Simulation summary

PBEsol gives B1 indium monoantimonide (under uniaxial strain of +0.5% in the [111] direction) (remark: doubtful: the k-mesh, or the interpolation on it, may be too coarse) an electronic density of states near the Fermi level (within about 0.2 eV) of 0.619 states/eV per atom and a mean Fermi speed of 10.09 10⁵ m/s. Stillinger-Weber (force field) predicts that ZnS (P3m1) (+0.8% uniaxial strain along [1-100]) has an E_strained − E_unstrained of 0.234 meV per atom and an applied uniaxial stress (σ > 0 for tension) of 0.473 GPa. PBE gives Y2Al3BN6 (Cm) (at 3 GPa) (remark: doubtful) a reciprocal of the direction-averaged inverse hole effective mass of 3.606 m_0. MACE-MPA-0 (machine-learned potential) gives SnHfSr2O6 (I4/m) (remark: without LO-TO splitting) a maximum zone-center phonon frequency (no LO-TO splitting) of 744 1/cm. PBE gives Ni7Pd (Pmmm) (+1.5% equibiaxial strain in (001)) a volume of 11.7 Å^3/atom. SevenNet-l3i5+D3(BJ) (machine-learned potential) predicts that Al3InAs4 (Amm2) (-1.5% equibiaxial strain in (010)) has a volume of 23.8 Å^3/atom. LAK gives Al4Ba (I4/mmm) (under uniaxial strain of +0.75% in the [001] direction) an electronic density of states near the Fermi level (within about 0.2 eV) of 0.229 states/eV per atom. PBE gives GeSi2C2Sn (Cm) (-0.75% equibiaxial strain in (100)) an electronic density of states near the Fermi level (within about 0.2 eV) of 0.103 states/eV per atom, an E_strained − E_unstrained of 1.530 meV per atom and a half-trace of the in-plane stress tensor (compression negative) of -1.988 GPa. r2SCAN gives AlSc5N6 (C2/m) a reciprocal of the direction-averaged inverse hole effective mass of 0.366 m_0. PBEsol predicts that AlB3N3P (Cm) (+1% equibiaxial strain in (001)) has a volume of 10.0 Å^3/atom. PBEsol predicts that Al5Co3 (Pm) (-2% equibiaxial strain in (001)) has a volume of 12.3 Å^3/atom. PBE+U gives Gd3Pd7P4 (C2/m) an a-axis lattice constant of 15.50 Å, a b lattice parameter of 4.026 Å, a unit cell dimension c of 9.469 Å and a β (conventional cell) of 125.6 deg. Measurements on it find a = 15.348, b = 3.999, c = 9.386 Å (293 K, X-ray diffraction, on the paper's own axes). LDA predicts that Sn2HfSiO8 (Cmm2) has a conduction-band effective mass of 0.32 m_0. SCAN gives Al3GaZn2O8 (Cm) (+1.6% equibiaxial strain in (100)) (remark: doubtful) a reciprocal of the direction-averaged inverse hole effective mass of 1.542 m_0. PBE gives Zn5CoO6 (P3m1) (-1% equibiaxial strain in (0001)) a largest single-site spin moment (m_max) of 2.635 μ_B. PBE gives SnZnFe4W2 (R-3m) (ferromagnetically ordered) a volume of 13.4 Å^3/atom.